1. Ba8Au4AsP3 (221) (Pm-3m, #221): r2SCAN+rVV10 surface energy 0.70 J/m2
2. CaTiTa2V2Co2Ru3Sb6 (P3m1, #156), temperature: 300: r²SCAN lattice thermal conductivity along the most conductive direction at room temperature (BTE, r2SCAN) 8.95 W m⁻¹ K⁻¹, average lattice thermal conductivity κ_L at room temperature without isotope scattering (Boltzmann transport equation, r2SCAN) 7.04 W m⁻¹ K⁻¹, four-phonon contribution to the total scattering rate of heat-carrying phonons at room temperature (BTE, r2SCAN) 3.2 %, phonon MFP at 50% of cumulative κ_L at room temperature from the Boltzmann transport equation with r2SCAN 52.9 nm, lattice contribution to the thermal conductivity along a at room temperature (Boltzmann transport, r2SCAN functional) 8.95 W m⁻¹ K⁻¹, κ_lat,b (300 K, BTE, r2SCAN) 8.95 W m⁻¹ K⁻¹
3. NaInSn3Ge2 (C2, #5): HSE calculated band gap E_g 0.26 eV
4. β-InGaO3: full matrix elements in PBEsol, on HSE06's bands electron mobility calculated with full electron–phonon matrix elements 280 cm²/(V s)
5. GaSiPN4 (R-3, #148): r²SCAN formation energy from the elements -0.83 eV per atom
6. KTlGa2Te3 (C2/m, #12): r2SCAN+rVV10 V/N 33.9 Å³ per atom
7. Ta3WOs (I4mm, #107): r²SCAN magnetic moment per atom 0.00 μB/atom
8. W2Re6B (P-3m1), (01-12) surface: r²SCAN vacuum work function 4.93 eV
9. Bi25FeO39 (P1): r2SCAN+U calculated band gap E_g 2.69 eV
10. MgS2 (Pa-3, #205): r²SCAN mass density 2.59 g/cm³, energy relative to competing phases 2 meV atom⁻¹, cohesive energy (E_coh) 3.64 eV per atom
11. aluminum orthotantalate (AlTaO4) (I4_1md, #109), temperature: 300: Boltzmann equation in r2SCAN isotropic average of the lattice thermal conductivity tensor at room temperature (Boltzmann transport, r2SCAN meta-GGA) 10.84 W m⁻¹ K⁻¹, lattice thermal conductivity along the least conductive direction at room temperature (BTE, r2SCAN) 10.66 W m⁻¹ K⁻¹, ratio of maximum to minimum directional lattice thermal conductivity at room temperature from the Boltzmann transport equation with the r2SCAN functional 1.03, average relative linewidth ⟨Γ/ω⟩ at room temperature from the r2SCAN phonon Boltzmann equation 1.90 %, off-diagonal fraction κ_OD/κ_L at room temperature (BTE, r2SCAN) 4.46 %; vs experiment: AlTaO4 (C2/m): thermal conductivity = 3.9 W/(m K) (polycrystal, 94.5% dense, 298 K, laser flash with DSC heat capacity)
12. Cs2(NO3)Br (Pnma): r2SCAN+rVV10 incompressibility 18 GPa